Simulation summary

* trigonal In2Cu in P-3m1: r2SCAN meta-GGA electronic density of states near the Fermi level (within about 0.2 eV) 0.358 states/eV per atom
* tetragonal Y2Pt4ZnAl3 in P-4m2: DFT (PBEsol) electronic density of states near the Fermi level (within about 0.2 eV) 0.479 states/eV per atom
* cubic AuAg in Pm-3m: SCAN+rVV10 electronic density of states near the Fermi level (within about 0.2 eV) 0.262 states/eV per atom, average band velocity magnitude at E_F 13.77 10⁵ m/s, energy difference ΔE with respect to the P21/m phase 46.71 meV atom⁻¹
* tetragonal Au3InSn2 in P4mm, with the lattice vectors of Co3InSn2: rev-vdW-DF2 electronic density of states near the Fermi level (within about 0.2 eV) 0.300 states/eV per atom
* monoclinic WMo2Te6 in C2/m, +2.4% (001) biaxial strain: SCAN+rVV10 (remark: doubtful: the average over energy may be far from the value at the Fermi level itself, and can even change the other way) electronic density of states near the Fermi level (within about 0.2 eV) 0.564 states/eV per atom
* FeCo3 in Pm-3m: PBEsol+SOC electronic density of states near the Fermi level (within about 0.2 eV) 1.128 states/eV per atom, maximum spin magnetic moment on a single atom 2.499 Bohr magnetons, maximum absolute local orbital moment 0.073 Bohr magnetons
* tetragonal Zr6IrCo in I4/mmm: r2SCAN meta-GGA electronic density of states near the Fermi level (within about 0.2 eV) 0.725 states/eV per atom, spin polarization near the Fermi level -11.56 %, maximum spin magnetic moment on a single atom 1.620 Bohr magnetons
* cubic MnPd2Li in Fm-3m: DFT-LDA electronic density of states near the Fermi level (within about 0.2 eV) 0.333 states/eV per atom, average band velocity magnitude at E_F 4.898 10⁵ m/s, spin polarization near the Fermi level -2.37 %, maximum spin magnetic moment on a single atom 3.600 Bohr magnetons
* rhombohedral ordered Sn0.5Si0.125Ge0.375 in R3m, -1.5% axial strain in the [0001] direction: HLE17 electronic density of states near the Fermi level (within about 0.2 eV) 0.086 states/eV per atom
* hcp Zn in P63/mmc: MN15-L electronic density of states near the Fermi level (within about 0.2 eV) 0.178 states/eV per atom, average band velocity magnitude at E_F 14.98 10⁵ m/s
* hexagonal TiTe2 in P63/mmc: r2SCAN+D3(BJ) electronic density of states near the Fermi level (within about 0.2 eV) 0.353 states/eV per atom
* SbBSe in R-3m, +4.5% biaxial strain in the (0001) plane, other dimensions held: r2SCAN meta-GGA electronic density of states near the Fermi level (within about 0.2 eV) 0.141 states/eV per atom
* tetragonal Ba2MnMoO6 in P4/mmm: DFT (PBEsol) electronic density of states near the Fermi level (within about 0.2 eV) 0.254 states/eV per atom, maximum spin magnetic moment on a single atom 3.048 Bohr magnetons [measured: Ba2MnMoO6 (Fm-3m): ordered moment = 3.87 μB (for Mn, 1.5 K, neutron powder diffraction)]
* tetragonal Ag8Ni in I4/mmm: DFT (PBEsol) electronic density of states near the Fermi level (within about 0.2 eV) 0.335 states/eV per atom
* monoclinic Lu2Cr2C3 in C2/m: WC (remark: doubtful: the average over energy may be far from the value at the Fermi level itself, and can even change the other way) electronic density of states near the Fermi level (within about 0.2 eV) 0.607 states/eV per atom
* tetragonal TiCr5Ge2 in P-4m2, at 12 gigapascals: LAK electronic density of states near the Fermi level (within about 0.2 eV) 0.605 states/eV per atom